DFT results

GGA-PBE run on ordered CoGe0.5Si0.5(0 0 1) in P21, 8.9 Å thick film finished: E_vac − E_F = 4.37 eV
HSE run on rutile-type silica finished: calculated smallest direct gap = 6.896 eV [observed: optical gap 8.75 eV (single crystal, 290 K, optical absorption threshold)]
PW91 run on H3OCl, sheet finished: IP = 7.98 eV
GGA-PBE run on PdPb2 in I4/mcm finished: average volume per atom = 24.4 Å3/atom [observed: volume 22.95 Å³/atom (diffraction)]
GGA-PBEsol run on ordered Ga0.75Al0.25As in Pm, neutral antisite Al on the As sublattice (site 6 of 8), 32-atom host supercell finished: mean outward displacement of first-shell atoms from the defect site = 0.070 angstrom, largest atomic shift in the host crystal = 0.127 angstrom
SevenNet-0 (machine-learned potential) run on Ti3CrN4 in C2/m, (010) surface, 5.9 Å film finished: surface energy = 2.11 J/m²
GGA-PBE run on alpha-manganese sulfide in Fm-3m (remark: not the ground state) finished: density of states N(E) averaged over approximately E_F ± 0.2 eV = 0.497 states/eV per atom, average electron speed at the Fermi level = 5.458 10⁵ m/s, spin polarization ratio near the Fermi energy = -0.57 %, largest single-site spin moment (m_max) = 4.057 μ_B [observed: ordered moment 5 μB (α, for Mn, 4.2 K)]
GGA-PBE run on δ-molybdenum mononitride in P63mc, O-on-N substitution (site 2 of 2), substitution level 1/16 finished: density of states N(E) averaged over approximately E_F ± 0.4 eV = 0.389 states/eV per atom
r²SCAN run on silver (Ag) in Fm-3m, substitutional Au dopant, substitution level 1/27 (remark: doubtful) finished: density of states N(E) averaged over approximately E_F ± 0.4 eV = 0.307 states/eV per atom
GGA-PBE run on AlVC2 in P3m1 finished: average volume per atom = 11.4 Å3/atom
HSE run on MgSnI6, 2D form finished: calculated E_g = 1.81 eV
GGA-PBEsol run on ordered Si0.5Sn0.25Ge0.25 in P31m finished: single-crystal elastic constant C44 = 34.97 GPa, Poisson's ratio (Voigt–Reuss–Hill average) = 0.236, Vickers hardness predicted by an empirical model = 6.814 GPa, longitudinal wave velocity of the polycrystalline aggregate = 5.514 km/s, transverse elastic wave velocity in the polycrystal = 3.239 km/s, elastic Debye temperature θ_D = 371.2 K
r2SCAN+D3(BJ) run on ordered WGe0.5Si1.5 in Amm2 finished: density of states N(E) averaged over approximately E_F ± 0.4 eV = 0.135 states/eV per atom
GGA-PBE run on CoV2O6 in C2/m, neutral V vacancy, 27-atom cell finished: net spin magnetic moment per cell = 10 μ_B, largest single-site spin moment (m_max) = 2.718 μ_B
rev-vdW-DF2 run on Janus PtSSe, 2D form, thickness of 4 layers (remark: doubtful) finished: density of states N(E) averaged over approximately E_F ± 0.2 eV = 0.144 states/eV per atom
GGA-PBEsol run on Na2CdSn in P63/mmc, neutral antisite Cd on the Sn sublattice, 32-atom host supercell, chemical potentials taken from the elemental phases (remark: doubtful) finished: energy of formation = 0.58 eV
GGA-PBEsol run on hexagonal diamond Si in P63/mmc, under -1.5% of biaxial strain in the (0001) plane finished: lattice parameter a = 3.769 angstrom, cell parameter along the c axis = 6.364 angstrom [observed: unstrained Si (Si(IV), hexagonal hP4, P63/mmc): a = 3.8, c = 6.28 Å (293 K, metastable phase)]
PET-MAD-S 1.6+D3(BJ) (machine-learned potential) run on In2YAl3N6 in Cm finished: average volume per atom = 13.0 Å3/atom
GGA-PBE run on PtHgPb4 in I422, (100) surface, 15.1 Å film finished: surface energy = 0.31 J/m²
BLYP run on niobium nitride (NbN) in I41md, (1 1 0) face, 6.1 Å thick film finished: IP = 2.29 eV
GGA-PBEsol run on Nb2Cd3Sb2P2 in Cmm2 (remark: doubtful: the cell and its end members may not have kept one structure) finished: alloy formation enthalpy from the P-43m parent compounds Nb2Cd3P4 and Nb2Cd3Sb4 = -29.06 meV atom⁻¹
GGA-PBE run on MoOSe(0 0 1) in P213, 11.1 Å thick film (remark: doubtful: the cells may differ in a second way, such as a distortion that only some of them made, so their differences needn't come from the stated change) finished: E_vac − E_F = 4.98 eV
GGA-PBEsol run on WNbO4 in Cmmm, (010) surface, 7.0 Å film finished: density of states N(E) averaged over approximately E_F ± 0.2 eV = 0.480 states/eV per atom
GGA-PBEsol run on CoNbO4(1 0 0) in C2/m, 11.5 Å thick film (remark: doubtful: the gap is so narrow that the bands may be crossed or inverted) finished: calculated E_g = 0.09 eV